Calculated properties

LDA+SOC run on PdCo2Pt5Ni2 [#10] finished: total magnetic moment per atom = 0.65 Bohr magnetons per atom
PBEsol+DMFT run on NbWMoS6 [#156] finished: maximum dynamically screened moment of a d shell in the paramagnetic state = 0.196 μB, maximum equal-time d-shell moment = 1.734 μB, quasiparticle mass renormalization = 1.124
r2SCAN run on Sc2MnCo3 [#65], on the lattice of Sc2MnRh3 finished: D(E) averaged from about 0.2 eV below to about 0.2 eV above EF = 0.846 states/eV per atom, spin polarisation of the electronic states near the Fermi level = -40.05 %, largest atomic spin magnetic moment = 3.447 μB
r2SCAN run on cubic indium germanate, +0.75% biaxial strain in the (111) plane finished: cell volume per atom = 10.6 Å3/atom; vs experiment: unstrained In2Ge2O7 (C2/m): volume = 12.73 Å³/atom (300 K, diffraction)
PBEsol run on In2B2Al3As7 [#160], -1% biaxial strain in the (0001) plane finished: elastic strain energy = 2.011 meV/atom, mean biaxial stress (tension positive) = -1.474 GPa
rVV10 run on MoMnRuZn [F-43m] finished: total magnetic moment per atom = 0.21 Bohr magnetons per atom
MACE-MPA-0 (machine-learned potential) run on Zr3TiO8 [P-43m] finished: heat of formation = -3.41 eV per atom
HSE06 run on Ag2CdGeS3Te [Cm] finished: average of the 4 shortest interatomic distances from the Ag site = 2.625 Å